At the DFT (r2SCAN) level, Al5InP6 (space group C222, orthorhombic) shows a cell volume per atom of 21.2 A^3/atom.
At the hybrid DFT (HSE06) level, AuNaC2 (space group P4/mmm, tetragonal) shows a cell volume per atom of 18.8 A^3/atom.
According to PET-OMAD-S+D3(BJ) (machine-learned potential), ordered Ga0.5Al0.5Sb (space group P3m1, trigonal) (+2% uniaxial strain along [0001]) has a cell volume per atom of 28.1 A^3/atom.
According to AM05, Ti2N (space group P-3m1, trigonal) has a cell volume per atom of 12.1 A^3/atom. Experiment gives Ti2N (I41/amd) a volume of 12.58 Å³/atom (diffraction).